Simulation summary

We ran r2SCAN+rVV10 on Pt at the Al position (Pt_Al) in 2H delafossite silver aluminium oxide (12.5% Pt) and found that its calculated largest gap near EF is 1.426 eV and its calculated HOMO-LUMO energy gap ΔEHL is 0.000 eV. Experimentally, AgAlO2 (Pna21) has an optical gap of 2.8 eV (give or take 0.1, at an unstated temperature, by diffuse reflectance, on a powder).

When the (11-20) face of TlCdCrCl6 [P312] (6.5 Å film) is calculated with HSE, the calculated electronic band gap is 2.96 eV.